Computed values

Al3N2P (space group I-4m2) | HISS | C33: 192.7 GPa | C44: 117.2 GPa | Poisson's ratio ν_H in the Hill approximation: 0.269 | empirically estimated Vickers hardness: 13.39 GPa | longitudinal sound velocity v_l (polycrystalline): 9.700 km/s | S-wave velocity of the polycrystalline material: 5.450 km/s
triclinic silver manganese indium telluride AgMnInTe3 (space group P1, triclinic), under biaxial strain of +1.5% in the (100) plane | WC | max. atomic spin moment m_s: 4.191 μ_B
tetragonal HfTiMnPt intermetallic (space group P4mm, tetragonal) | HSE03 | DOS within ~0.2 eV of E_F: 0.426 states/eV per atom | average Fermi velocity: 4.822 10⁵ m/s
orthorhombic SiO2 (silica) (space group C222_1, orthorhombic), ε_[001] = +1.5%, uniaxial | PBEsol0 | computed direct gap E_g,dir: 8.210 eV; vs measured: unstrained SiO2 (P42/mnm): optical gap 8.75 eV (single crystal, 290 K, optical absorption threshold)
rhombohedral gallium aluminum phosphide GaAl4P5 (space group R3m, rhombohedral) | DFT-PBEsol | electron effective mass: 0.33 mₑ
monoclinic Ta5Ru intermetallic (space group C2/m, monoclinic) | PET-OMat-S (machine-learned potential) | bulk modulus B_0: 212 GPa
orthorhombic CsPS3 (space group Immm, orthorhombic) | MACE-MPA-0+D3(BJ) (machine-learned potential) | V/N: 29.5 Å3/atom
trigonal MgCuInSn intermetallic (space group P3m1, trigonal) | DFT-r2SCAN | room-temperature resistivity: 14.6 μΩ·cm
monoclinic GePbSi2C3Sn (space group Cm, monoclinic) | DFT-PBEsol | V/N: 15.7 Å3/atom
Ba4As2BrI (space group R-3m) | DFT-PBEsol | lowest optical phonon frequency at Γ (imaginary shown as negative): 30.21 1/cm
hexagonal SiC (silicon carbide) (space group P-6m2, hexagonal), ε_[0001] = -3%, uniaxial | HSE12 | computed E_g: 2.70 eV; vs measured: unstrained SiC (hexagonal, P63mc): band gap 2.86 eV (single crystal)
hexagonal WTi2C2Si (space group P6_3mc, hexagonal) | PET-OMAD-S (machine-learned potential) | C44: 174.2 GPa | Poisson's ratio ν_H in the Hill approximation: 0.254 | longitudinal sound velocity v_l (polycrystalline): 6.803 km/s | S-wave velocity of the polycrystalline material: 3.907 km/s | Debye temperature Θ_D from the average sound velocity: 569.6 K
Sc5C3N (space group P63mc), +3% shear strain between [0001] and [1-100] | MACE-MPA-0 (machine-learned potential) | lowest optical phonon frequency at Γ (imaginary shown as negative): 59.63 1/cm
monoclinic Ga3BNSb3 (space group Cm, monoclinic) | r²SCAN+SOC | V/N: 21.9 Å3/atom
trigonal Pb4SiGe3 (space group P3m1, trigonal) | DFT-PBEsol | V/N: 31.0 Å3/atom
trigonal zirconium niobium tungsten nitride Zr3Nb2WN6 (space group P3m1, trigonal) | DFT-HSE06 | V/N: 11.0 Å3/atom
Sr2PtZn (space group R3m) | DFT-HSE06 | V/N: 33.7 Å3/atom
monoclinic tantalum boride TaB3 (space group C2/m, monoclinic) | BEEF-vdW | V/N: 9.9 Å3/atom
tetragonal hafnium ruthenium copper silicide HfRuCuSi2 (space group I-4m2, tetragonal), under biaxial strain of +1.5% in the (001) plane | DFT-r2SCAN | DOS within ~0.2 eV of E_F: 0.609 states/eV per atom | E_strained − E_unstrained: 4.610 meV per atom | mean biaxial stress (tension positive): 3.489 GPa
rhombohedral Cd5STe4 (space group R3m, rhombohedral) | PET-MAD-S 1.6 (machine-learned potential) | V/N: 33.1 Å3/atom
monoclinic Ru2CaS5O (space group Cm, monoclinic) | DFT (LDA) (remark: doubtful: it includes the strain energy of another functional's geometry) | excess enthalpy over a mechanical mixture of P-31m CaRu2O6 and P-31m CaRu2S6: 29.2 meV per atom
B2CSe (space group I-42d) | DFT-PBEsol | E_form: 0.04 eV/atom
cubic Mg2AuRh intermetallic (space group Fm-3m, cubic) | DFT-r2SCAN | density ρ: 9.153 g cm⁻³ | average nearest-neighbor distance: 2.738 angstrom | lattice parameter a: 6.324 angstrom | ⟨d_NN⟩ (Rh site, 8-fold coordination): 2.738 angstrom
monoclinic Au2Rb3CsHCl (space group Pm, monoclinic) | DFT-PBEsol (remark: doubtful) | hole effective mass (harmonic mean over directions): 0.963 mₑ